Simulation summary

We ran HSE on SrC2-II and found that its volume is 19.3 Å³ per atom. Measurements on it find a volume of 19.25 Å³/atom (diffraction).
When tetragonal Ti2TaIr [P4/mmm, tetragonal] is calculated with r²SCAN, the volume is 16.1 Å³ per atom.
We ran PET-OMAD-S (machine-learned potential) on Ag6AsPS8 [Pm] and found that its volume is 21.2 Å³ per atom.
We ran r²SCAN on triclinic Na3Cu3P2S8 [P1, triclinic] and found that its volume is 20.2 Å³ per atom.
When CoNiPt2 [P-6m2] is calculated with r²SCAN, the volume is 13.4 Å³ per atom.
When Ag3Cd [Pm-3m] is calculated with PET-OMAD-S (machine-learned potential), the volume is 17.3 Å³ per atom.
When tetragonal ordered W0.75Mo0.25O3 [I4mm, tetragonal] ((110) plane strained biaxially by -2%) is calculated with HSE, the volume is 13.6 Å³ per atom.
When trigonal Ni2Au3CuSn6 [P-31m, trigonal] (P-31m-type order, 33% pairs of dissimilar atoms) is calculated with GGA-PBEsol, the volume is 19.5 Å³ per atom.